First-principles data

[r²SCAN] KZn2(BO3)Br2 in R32, No. 155: theoretical bandgap energy = 4.30 eV; vs experimental value: optical gap = 5.93 eV (UV absorption)
[evGW0] BeCdGe2As4 in I-4, No. 82: theoretical bandgap energy = 1.21 eV
[HSE] kesterite AgCuZnSnSe4: theoretical bandgap energy = 0.88 eV; vs experimental value: AgCuZnSnSe4 (alloy, I-4): band gap = 1.12 eV (film)
[rev-vdW-DF2] holmium platinum arsenide (HoPtAs) in P6_3/mmc, No. 194 (remark: 4f levels left out): theoretical bandgap energy = 0.00 eV
[HSE] Sn7SiO16 in Immm: theoretical bandgap energy = 3.01 eV
[r²SCAN] scandium indium sulfide (ScIn2S4) in C2/m, No. 12: theoretical bandgap energy = 1.95 eV
[r²SCAN] bismuth tin telluride (Bi2Sn2Te5) in P-3m1, No. 164 (remark: without spin-orbit coupling): theoretical bandgap energy = 0.71 eV
[HSE] KBaYB6O12 in R3: theoretical bandgap energy = 7.05 eV
[r²SCAN] Mg6IrTl2 intermetallic in P-62m, No. 189: theoretical bandgap energy = 0.00 eV
[HSE] wurtzite LiCl: theoretical bandgap energy = 7.33 eV; vs experimental value: LiCl (Fm-3m): band gap = 9.4 eV
[r²SCAN] scandium cobalt silicide (ScCoSi) in Pnma, No. 62: theoretical bandgap energy = 0.00 eV
[HSE] BiSbSeBr in R-3m, No. 166: theoretical bandgap energy = 0.10 eV
[HSE] SnVO4 in Cmmm: theoretical bandgap energy = 2.76 eV
[HSE] marcasite-type RuP2 in Pnnm, No. 58: theoretical bandgap energy = 1.06 eV; vs experimental value: optical gap = 1.0 eV (298 K, approximate, sintered sample, diffuse reflectance)
[HSE] magnesium vanadium oxide (MgVO3) in Cmcm, No. 63: theoretical bandgap energy = 4.19 eV
[HSE] MnN in F-43m: theoretical bandgap energy = 0.00 eV